DFT results

α-cristobalite silicon(IV) oxide, neutral O vacancy, 24-atom host supercell by LDA => calculated widest gap near the Fermi level 6.052 eV, calculated gap between filled and empty levels 6.052 eV; vs lab value: undoped SiO2 (amorphous, fused silica): band gap = 9.0 eV (298 K)
ScGe2SbTe5 (P3m1), neutral Sc-on-Ge antisite (site 2 of 2), 36-atom host supercell by LDA => calculated widest gap near the Fermi level 0.471 eV, calculated gap between filled and empty levels 0.000 eV
Sc2InN3 (I4/mmm), neutral In vacancy, 30-atom host supercell by mBJ => calculated widest gap near the Fermi level 0.707 eV, calculated gap between filled and empty levels 0.000 eV
PbZnS2 (P63mc), neutral Pb-on-S antisite (4-fold site), 32-atom cell by rev-vdW-DF2 => calculated widest gap near the Fermi level 0.319 eV, calculated gap between filled and empty levels 0.000 eV
Ga3Al5N8 (P3m1), Si-for-Ga substitution (site 1 of 3), 8.33% Si substitution by GGA-PBE => calculated widest gap near the Fermi level 2.888 eV, calculated gap between filled and empty levels 0.000 eV
LaYTa2O8 (P2), neutral Ta interstitial, 24-atom host supercell by vdW-DF-cx => calculated widest gap near the Fermi level 2.273 eV, calculated gap between filled and empty levels 0.054 eV
InGa3Se2S2 (P3m1) by LDA => calculated widest gap near the Fermi level 0.637 eV, calculated gap between filled and empty levels 0.637 eV
baddeleyite (zirconium(IV) oxide) by HSE06@PBE => calculated widest gap near the Fermi level 5.559 eV, calculated gap between filled and empty levels 5.559 eV; vs lab value: band gap = 5.5 eV
HfZr2TiO8 (Cmmm) by PBE0 => calculated widest gap near the Fermi level 4.960 eV, calculated gap between filled and empty levels 4.960 eV
Mg3SSeTe (P3m1), neutral Te vacancy, 54-atom host supercell by SCAN => calculated widest gap near the Fermi level 1.815 eV, calculated gap between filled and empty levels 1.815 eV
Sc5In2N7 (C2/m), S-for-N substitution (next to 6 Sc), substitution level 1/14 by LDA => calculated widest gap near the Fermi level 0.751 eV, calculated gap between filled and empty levels 0.000 eV
InGaO3 (R3c), neutral Ga-on-In antisite, 40-atom cell by GGA-PBEsol => calculated widest gap near the Fermi level 1.637 eV, calculated gap between filled and empty levels 1.637 eV; vs lab value: undoped InGaO3 (β-Ga2O3 type, C2/m): band gap = 3.3 eV (approximate)
MgZnO2 (I212121), Ga-for-Zn substitution, -1% biaxial strain in the (100) plane, 1/8 doping by r²SCAN+D3(BJ) => calculated widest gap near the Fermi level 2.413 eV, calculated gap between filled and empty levels 0.000 eV; vs lab value: Mg0.5Zn0.5O (alloy): band gap = 4.5 eV (film)
kalsilite (KAlSiO4) (P63) by HSE03 => calculated widest gap near the Fermi level 6.085 eV, calculated gap between filled and empty levels 6.085 eV
CuGaTi2O6 (R3) by LDA => calculated widest gap near the Fermi level 0.984 eV, calculated gap between filled and empty levels 0.984 eV
CdHg3I8 (P-42m), neutral I vacancy (next to 1 Cd and 1 Hg), 24-atom host supercell by HSE06@PBE (remark: doubtful) => calculated widest gap near the Fermi level 0.867 eV
Ga3AlN4 (Amm2), neutral N vacancy (next to 4 Ga), 32-atom cell by SCAN (remark: doubtful) => calculated widest gap near the Fermi level 2.312 eV; vs lab value: Ga3AlN4 (alloy, P63mc): band gap = 3.95 eV (film, 106 nm, 300 K, spectroscopic ellipsometry)
Y2Sc2InN5 (R-3m), Se substituting for N (next to 6 Sc), 6.67% Se by LDA => calculated widest gap near the Fermi level 0.551 eV, calculated gap between filled and empty levels 0.000 eV
Al3B5N8 (Cm), Zn-for-Al substitution (site 1 of 3), substitution level 1/6 by PBEsol+D3 => calculated widest gap near the Fermi level 2.818 eV, calculated gap between filled and empty levels 0.000 eV
InAlO3 (Imma), N substituting for O (3-fold site), 16.7% N by HSE06@PBE => calculated widest gap near the Fermi level 2.184 eV, calculated gap between filled and empty levels 2.184 eV, net spin moment of the cell 1 μB, largest spin moment on one atom 0.285 μB
GeSiC2 (P-4m2) by LDA => calculated widest gap near the Fermi level 1.450 eV, calculated gap between filled and empty levels 1.450 eV
SnSi4C5 (P3m1), neutral Sn-on-Si antisite (site 4 of 4), 30-atom cell by HSE06 => calculated widest gap near the Fermi level 1.418 eV, calculated gap between filled and empty levels 1.418 eV
diarsenic triselenide, I-for-Se substitution (site 1 of 3) in a sheet, 16.7% I substitution by GGA-PBE (remark: doubtful: the cells may be in different spin or electronic states, so their differences needn't come from the stated change) => calculated widest gap near the Fermi level 0.356 eV
Na3Cl2I (P-3m1), S-for-I substitution, substitution level 1/4 by RPBE+D3 => calculated widest gap near the Fermi level 3.028 eV, calculated gap between filled and empty levels 0.000 eV
Al3P2As (P3m1) by HSE06 => calculated widest gap near the Fermi level 2.052 eV, calculated gap between filled and empty levels 2.052 eV
copper niobium selenide (P-42m), Sb-for-Nb substitution, -3% biaxial strain in the (001) plane (indexed on the ordered cell), 1 in 4 by HSE06 => calculated widest gap near the Fermi level 1.111 eV, calculated gap between filled and empty levels 0.855 eV; vs lab value: undoped Cu3NbSe4 (P-43m): band gap = 2.14 eV (powder, optical absorption)
InGaAsBi (R3m) by B3LYP => calculated widest gap near the Fermi level 0.798 eV, calculated gap between filled and empty levels 0.798 eV
BiSbTe3 (R3m), neutral Bi vacancy, 35-atom host supercell by LDA => calculated widest gap near the Fermi level 0.310 eV, calculated gap between filled and empty levels 0.000 eV
LiRuF6 (R-3) by r²SCAN => calculated widest gap near the Fermi level 1.920 eV, calculated gap between filled and empty levels 1.920 eV
ferroelectric lithium metaniobate (R3c), Sn-for-Nb substitution, substitution level 1/8 by GGA-PBEsol => calculated widest gap near the Fermi level 3.368 eV, calculated gap between filled and empty levels 0.000 eV; vs lab value: undoped LiNbO3 (R3c): band gap = 4.0 eV (approximate value)
HfSnS4 (Imma) by r²SCAN => calculated widest gap near the Fermi level 0.756 eV, calculated gap between filled and empty levels 0.756 eV
Mg3CdO4 (Pm-3m), neutral Mg-on-Cd antisite, 32-atom host supercell by HSE06@PBE => calculated widest gap near the Fermi level 2.845 eV, calculated gap between filled and empty levels 2.845 eV